Computed values

Task: estimate the PET-OMAD-S (machine-learned potential) result for Zr4PtGa (I422).
Answer: energy of formation -0.60 eV/atom

Task: estimate the DFT-r2SCAN result for monoclinic Y4Co2Sn5 (C2/m) (-1% biaxial strain in the (010) plane).
Answer: longest distance from Y to its first shell of neighbours 3.906 Å and strain normal to the (010) plane 0.812 %

Task: estimate the DFT-PBEsol result for tetragonal W3MoO12 (I4mm) (-2% biaxial strain in the (110) plane).
Answer: energy relative to the unstrained cell 9.446 meV/atom and mean in-plane stress, positive in tension -5.408 GPa

Task: estimate the SCAN+rVV10 result for rhombohedral LiScSeTe (R3m).
Answer: volume 28.9 Å³/atom

Task: estimate the RPA@r²SCAN result for hexagonal WC.
Answer: energy of formation -0.23 eV/atom
When WC (P-6m2) is measured, the formation enthalpy is -38.1 kJ/mol (hexagonal, 298 K, error above 10%).

Task: estimate the optPBE-vdW result for monoclinic ZrPd3Ge4 (Pm).
Answer: density of states within about 0.2 eV of the Fermi level 0.556 states/eV per atom

Q: What does TPSSh give for triclinic ZnGaAlSe2TeS (P1)?
A: The calculated band gap is 2.25 eV.

Q: What does HSE06+D3 give for trigonal Hf2TiS4Se2 (P3m1)?
A: The volume is 22.6 Å³/atom.

Q: What does EAM (force field) give for Mo2Co (I4/mcm) (-2.25% uniaxial strain along [110], other dimensions held)?
A: The energy relative to the unstrained cell is 10.67 meV/atom and the uniaxial stress, positive in tension is -10.78 GPa.

Q: What does DFT (LDA) give for orthorhombic Cs4Au2AsP (Amm2) (-2.4% uniaxial strain along [100]) (remark: doubtful)?
A: The mean electron mass is 0.41 m_e.

Task: estimate the SevenNet-l3i5 (machine-learned potential) result for tetragonal Ta2MnPt9 (P4/mmm) (on the lattice of Zr2MnPt9).
Answer: elastic constant C44 45.46 GPa, Poisson's ratio (Hill average) 0.385, longitudinal speed of sound in a polycrystal 3.796 km/s, transverse speed of sound in a polycrystal 1.641 km/s and elastic Debye temperature 217.6 K

Q: What does PET-OMat-S (machine-learned potential) give for tetragonal RhNi6Cu (P4/mmm)?
A: The bulk modulus is 194 GPa.

Q: What does DFT-PBEsol give for trigonal Y3PSb2 (P-3m1) (+0.75% biaxial strain in the (0001) plane)?
A: The volume is 26.4 Å³/atom.

Task: estimate the DFT-r2SCAN result for orthorhombic NbMoAuAl5 (Pmm2).
Answer: bulk modulus 150 GPa

Task: estimate the PET-OMAD-S (machine-learned potential) result for tetragonal LiGa2PSe2 (I-4m2).
Answer: energy of formation -0.71 eV/atom

Q: What does r²SCAN+D3(BJ) give for orthorhombic HgBr2 (Cmc2_1) (at 1.5 GPa) (remark: doubtful)?
A: The volume is 29.2 Å³/atom.
As measured, HgBr2 (Cmc21) at ambient pressure has a volume of 32.73 Å³/atom (diffraction).

Q: What does B3PW91 give for trigonal Ge3Cl2Br4 (P-3m1) (+3.6% biaxial strain in the (0001) plane, other dimensions held)?
A: The calculated smallest direct gap is 3.652 eV.

Q: What does HSE06+D3 give for monoclinic Sn3SiS4Se4 (P2/m) (-0.75% biaxial strain in the (100) plane)?
A: The longest distance from S to its first shell of neighbours is 2.559 Å and the strain normal to the (100) plane is 0.507 %.

Q: What does DFT-r2SCAN give for triclinic Co2PdSe4 (P-1) (P-1 order)?
A: The density is 7.271 g/cm³, the mean distance to the nearest neighbour is 2.354 Å, the lattice constant a is 6.276 Å, the lattice constant b is 6.765 Å and the lattice constant c is 6.988 Å.

Task: estimate the DFT-PBEsol result for Ca2ZnS3 (P-3m1).
Answer: bulk modulus 71 GPa

Q: What does DFT-r2SCAN give for cubic perovskite KZnF3 (+2.4% biaxial strain in the (110) plane)?
A: The mean electron mass is 0.46 m_e.

Task: estimate the MS0 result for tetragonal GaNi6Si (P4/mmm).
Answer: density of states within about 0.2 eV of the Fermi level 0.494 states/eV per atom, spin polarisation near the Fermi level -53.61 % and largest spin moment on one atom 0.318 μB

Task: estimate the DFT-PBEsol result for tetragonal Eu3Mg4Y (P4/mmm).
Answer: volume 29.4 Å³/atom

Q: What does GW (G0W0 from HSE06) give for tetragonal CdPb4S5 (I4/mmm) (-1% uniaxial strain along [100])?
A: The calculated smallest direct gap is 1.392 eV.

Task: estimate the DFT-PBEsol result for orthorhombic Gd4SnPTe2 (Cmmm) (P2/m order with 62% unlike pairs).
Answer: density 7.839 g/cm³ and mean distance to the nearest neighbour 2.950 Å

Task: estimate the DFT-r2SCAN result for triclinic Sr2Mg2ZnHg3Si4 (P1) (Cm order with 39% unlike pairs).
Answer: volume 22.1 Å³/atom

Task: estimate the SevenNet-l3i5 (machine-learned potential) result for Ca2Pb3O8 (C2/m).
Answer: bulk modulus 85 GPa

Q: What does DFT-PBEsol give for rhombohedral Ir4B (R-3m)?
A: The energy of formation is 0.05 eV/atom.

Q: What does rVV10 give for tetragonal GeBr4 (I-42m) (at 1.5 GPa) (remark: doubtful)?
A: The mean electron mass is 0.89 m_e.

Q: What does DFT-PBEsol give for KClF6 (R-3m)?
A: The energy of formation is -1.26 eV/atom.

Task: estimate the MACE-MPA-0 (machine-learned potential) result for cubic CsHgCl3 (Pm-3m).
Answer: lowest optical phonon at the zone centre (negative if imaginary) 37.18 cm⁻¹

Q: What does DFT-PBEsol give for tetragonal Sn2Si5C (I-4) (+3.6% biaxial strain in the (001) plane)?
A: The volume is 20.3 Å³/atom.